Calculated properties

brannerite-type ThTi₂O₆ (window: 120 400) was studied in r2SCAN meta-GGA, where its dominant Raman peak position (120–400 cm⁻¹ window) equals 176 cm^-1, its scattering efficiency S of the strongest band at Raman shifts from 120 to 400 cm⁻¹ equals 478.5 10⁻⁹ per cm and steradian, its Raman efficiency summed over all non-longitudinal modes between 120 and 400 cm⁻¹ equals 1135.3 10⁻⁹ per cm and steradian, its area of the strongest Raman peak at 120–400 cm⁻¹ normalized to the total area above 50 cm⁻¹ (LO phonons omitted) equals 13 % and its highest Γ-point phonon frequency without LO–TO splitting equals 763 cm^-1. Experiment gives it a highest zone-centre phonon of 765 cm⁻¹ (brannerite (monoclinic), ceramic, Raman spectroscopy).
BaHCl (space group P4/nmm, No. 129) (window: 120 400) was studied in DFT (PBEsol), where its dominant Raman peak position (120–400 cm⁻¹ window) equals 152 cm^-1, its scattering efficiency S of the strongest band at Raman shifts from 120 to 400 cm⁻¹ equals 76.8 10⁻⁹ per cm and steradian, its Raman efficiency summed over all non-longitudinal modes between 120 and 400 cm⁻¹ equals 122.5 10⁻⁹ per cm and steradian, its area of the strongest Raman peak at 120–400 cm⁻¹ normalized to the total area above 50 cm⁻¹ (LO phonons omitted) equals 13 % and its highest Γ-point phonon frequency without LO–TO splitting equals 889 cm^-1.
Rb₂(N₃)Br (space group I4/mcm, No. 140) was studied in r2SCAN meta-GGA (remark: with a line 99% as strong at 162 cm⁻¹), where its dominant Raman peak position (120–400 cm⁻¹ window) equals 154 cm^-1.
Within r2SCAN meta-GGA, TiOF2 (space group C2/m) (window: 120 400) is found to have a dominant Raman peak position (120–400 cm⁻¹ window) of 149 cm^-1, a scattering efficiency S of the strongest band at Raman shifts from 120 to 400 cm⁻¹ of 334.0 10⁻⁹ per cm and steradian, a Raman efficiency summed over all non-longitudinal modes between 120 and 400 cm⁻¹ of 1074.9 10⁻⁹ per cm and steradian, an area of the strongest Raman peak at 120–400 cm⁻¹ normalized to the total area above 50 cm⁻¹ (LO phonons omitted) of 21 % and a highest Γ-point phonon frequency without LO–TO splitting of 772 cm^-1.
Within r2SCAN meta-GGA, HgReO₄ (space group P1̄, No. 2) (window: 120 400) is found to have a dominant Raman peak position (120–400 cm⁻¹ window) of 150 cm^-1, a scattering efficiency S of the strongest band at Raman shifts from 120 to 400 cm⁻¹ of 399.7 10⁻⁹ per cm and steradian, a Raman efficiency summed over all non-longitudinal modes between 120 and 400 cm⁻¹ of 866.4 10⁻⁹ per cm and steradian, an area of the strongest Raman peak at 120–400 cm⁻¹ normalized to the total area above 50 cm⁻¹ (LO phonons omitted) of 15 % and a highest Γ-point phonon frequency without LO–TO splitting of 1003 cm^-1.
Ba₉V₂O₈(PO₄)₄ (space group P3̄m1, No. 164) (window: 120 400) was studied in r2SCAN meta-GGA, where its dominant Raman peak position (120–400 cm⁻¹ window) equals 344 cm^-1, its scattering efficiency S of the strongest band at Raman shifts from 120 to 400 cm⁻¹ equals 92.8 10⁻⁹ per cm and steradian, its Raman efficiency summed over all non-longitudinal modes between 120 and 400 cm⁻¹ equals 127.2 10⁻⁹ per cm and steradian, its area of the most intense Raman band in the 120–400 cm⁻¹ range as a percentage of the full-spectrum area equals 28 % and its highest Γ-point phonon frequency without LO–TO splitting equals 1101 cm^-1.
Within DFT-LDA, yavapaiite-type BaSn(PO₄)₂ (window: 120 400) is found to have a dominant Raman peak position (120–400 cm⁻¹ window) of 362 cm^-1, a scattering efficiency S of the strongest band at Raman shifts from 120 to 400 cm⁻¹ of 106.9 10⁻⁹ per cm and steradian, a Raman efficiency summed over all non-longitudinal modes between 120 and 400 cm⁻¹ of 144.4 10⁻⁹ per cm and steradian, an area of the most intense Raman band in the 120–400 cm⁻¹ range as a percentage of the full-spectrum area of 36 % and a highest Γ-point phonon frequency without LO–TO splitting of 1182 cm^-1.
Within DFT (PBEsol), SrV2O6 (space group C2/m) (window: 120 400) is found to have a dominant Raman peak position (120–400 cm⁻¹ window) of 144 cm^-1, a scattering efficiency S of the strongest band at Raman shifts from 120 to 400 cm⁻¹ of 957.6 10⁻⁹ per cm and steradian, a Raman efficiency summed over all non-longitudinal modes between 120 and 400 cm⁻¹ of 1868.7 10⁻⁹ per cm and steradian, an area of the strongest Raman peak at 120–400 cm⁻¹ normalized to the total area above 50 cm⁻¹ (LO phonons omitted) of 32 % and a highest Γ-point phonon frequency without LO–TO splitting of 993 cm^-1.
Rb₂HfI₆ (space group I4/m, No. 87) (window: 120 400) was studied in r2SCAN+rVV10, where its dominant Raman peak position (120–400 cm⁻¹ window) equals 148 cm^-1, its scattering efficiency S of the strongest band at Raman shifts from 120 to 400 cm⁻¹ equals 602.1 10⁻⁹ per cm and steradian, its Raman efficiency summed over all non-longitudinal modes between 120 and 400 cm⁻¹ equals 602.1 10⁻⁹ per cm and steradian, its area of the strongest Raman peak at 120–400 cm⁻¹ normalized to the total area above 50 cm⁻¹ (LO phonons omitted) equals 33 % and its highest Γ-point phonon frequency without LO–TO splitting equals 154 cm^-1.
Ti₂SnO₆ (space group C2/m, No. 12) (window: 120 400) was studied in r2SCAN meta-GGA, where its dominant Raman peak position (120–400 cm⁻¹ window) equals 314 cm^-1, its scattering efficiency S of the strongest band at Raman shifts from 120 to 400 cm⁻¹ equals 284.4 10⁻⁹ per cm and steradian, its Raman efficiency summed over all non-longitudinal modes between 120 and 400 cm⁻¹ equals 559.1 10⁻⁹ per cm and steradian, its area of the strongest Raman peak at 120–400 cm⁻¹ normalized to the total area above 50 cm⁻¹ (LO phonons omitted) equals 14 % and its highest Γ-point phonon frequency without LO–TO splitting equals 790 cm^-1.
schafarzikite-type MgSb₂O₄ (window: 120 400) was studied in r2SCAN+rVV10, where its dominant Raman peak position (120–400 cm⁻¹ window) equals 302 cm^-1, its scattering efficiency S of the strongest band at Raman shifts from 120 to 400 cm⁻¹ equals 404.8 10⁻⁹ per cm and steradian, its Raman efficiency summed over all non-longitudinal modes between 120 and 400 cm⁻¹ equals 953.2 10⁻⁹ per cm and steradian, its area of the most intense Raman band in the 120–400 cm⁻¹ range as a percentage of the full-spectrum area equals 23 % and its highest Γ-point phonon frequency without LO–TO splitting equals 756 cm^-1.
Within r2SCAN meta-GGA, ferroelectric LiTaO₃ (remark: with a line 98% as strong at 145 cm⁻¹) is found to have a dominant Raman peak position (120–400 cm⁻¹ window) of 215 cm^-1.
Within r2SCAN+rVV10, Sb₃AsO₆ (space group P2₁, No. 4) (window: 120 400) is found to have a dominant Raman peak position (120–400 cm⁻¹ window) of 368 cm^-1, a scattering efficiency S of the strongest band at Raman shifts from 120 to 400 cm⁻¹ of 519.6 10⁻⁹ per cm and steradian, a Raman efficiency summed over all non-longitudinal modes between 120 and 400 cm⁻¹ of 1258.4 10⁻⁹ per cm and steradian, an area of the most intense Raman band in the 120–400 cm⁻¹ range as a percentage of the full-spectrum area of 21 % and a highest Γ-point phonon frequency without LO–TO splitting of 810 cm^-1.
Within r2SCAN meta-GGA, Hg₂S₃O₁₀ (space group P2/c, No. 13) (window: 120 400) is found to have a dominant Raman peak position (120–400 cm⁻¹ window) of 341 cm^-1, a scattering efficiency S of the strongest band at Raman shifts from 120 to 400 cm⁻¹ of 55.7 10⁻⁹ per cm and steradian, a Raman efficiency summed over all non-longitudinal modes between 120 and 400 cm⁻¹ of 176.8 10⁻⁹ per cm and steradian, an area of the most intense Raman band in the 120–400 cm⁻¹ range as a percentage of the full-spectrum area of 7 % and a highest Γ-point phonon frequency without LO–TO splitting of 1438 cm^-1.
Ba₄SnS₄F₄ (space group I4̄2m, No. 121) (window: 120 400) was studied in DFT (PBEsol), where its dominant Raman peak position (120–400 cm⁻¹ window) equals 330 cm^-1, its scattering efficiency S of the strongest band at Raman shifts from 120 to 400 cm⁻¹ equals 452.7 10⁻⁹ per cm and steradian, its Raman efficiency summed over all non-longitudinal modes between 120 and 400 cm⁻¹ equals 1148.6 10⁻⁹ per cm and steradian, its area of the most intense Raman band in the 120–400 cm⁻¹ range as a percentage of the full-spectrum area equals 36 % and its highest Γ-point phonon frequency without LO–TO splitting equals 354 cm^-1.
Within DFT (PBEsol), NaPaO₃ (space group R3̄, No. 148) (window: 120 400) is found to have a dominant Raman peak position (120–400 cm⁻¹ window) of 321 cm^-1, a scattering efficiency S of the strongest band at Raman shifts from 120 to 400 cm⁻¹ of 217.6 10⁻⁹ per cm and steradian, a Raman efficiency summed over all non-longitudinal modes between 120 and 400 cm⁻¹ of 283.0 10⁻⁹ per cm and steradian, an area of the most intense Raman band in the 120–400 cm⁻¹ range as a percentage of the full-spectrum area of 45 % and a highest Γ-point phonon frequency without LO–TO splitting of 661 cm^-1.